Simulation summary

| Formula | Symmetry | Case | Theory | Remark | Highest phonon wavenumber at q = 0 (without LO–TO splitting) [1/cm] | experiment |
|---|---|---|---|---|---|---|
| trigonal Se | P3121 | +3% biaxial strain in the (0001) plane | rVV10 | without LO-TO splitting | 199 | unstrained Se (trigonal, P3121): highest zone-centre phonon 233 cm⁻¹ (vibrational spectroscopy) |